ZrTa2B4 (Immm), compare: mixture by RPBE -> RPBE equilibrium volume 11.03 A^3/atom, ΔE$_{f}$ (RPBE) -0.870 eV atom⁻¹
orthorhombic ZrSnO$_{4}$ (Cmmm) by HSE06 hybrid DFT -> calculated bandgap 3.89 eV
hexagonal AlTi$_{4}$ON$_{2}$ (P6$_{3}$/mmc) by r2SCAN meta-GGA -> modulus of rigidity 128 GPa, modulus of elasticity in tension 317 GPa
rhombohedral Pd$_{4}$ZnAl$_{3}$ (R3) by r2SCAN meta-GGA -> volume per atom 14.4 A^3/atom
rhombohedral Sn$_{3}$Te$_{4}$ (R$\bar{3}$m) by Boltzmann equation in r²SCAN+rVV10 -> r2SCAN Boltzmann-equation mean phonon linewidth relative to frequency at 300 K 1.95 %
orthorhombic Ti$_{4}$ZnGa$_{3}$ (Fmmm) by r2SCAN meta-GGA -> phonon-limited resistivity at 300 K along the most conductive direction (r2SCAN, with any spin-orbit correction) 19.05 uOhm cm
cubic Nb$_{2}$CuAl$_{3}$ (P4$_{3}$32), (3 1 1) surface plane by r2SCAN meta-GGA -> E$_{surf}$ 2.33 J/m2
orthorhombic Cu$_{2}$GeTeS$_{2}$ (Imm2) by r²SCAN+rVV10 -> bulk modulus K 75 GPa
PdPt4Sb2 (P4/mmm) by r²SCAN+rVV10 -> magnetic moment 0.00 μ_B/atom
tetragonal BaNi2As2 (I4/mmm) by r²SCAN+rVV10 -> calculated bandgap 0.00 eV; vs expt.: band gap 0 eV (metallic, no gap)
orthorhombic Sm$_{3}$CuSi$_{2}$ (Pnma) by r2SCAN meta-GGA -> formation enthalpy -0.70 eV atom⁻¹
rhombohedral ScInTe$_{3}$ (R3m), (0001) surface plane by r²SCAN+rVV10 (remark: may be polar) -> E$_{surf}$ 0.23 J/m2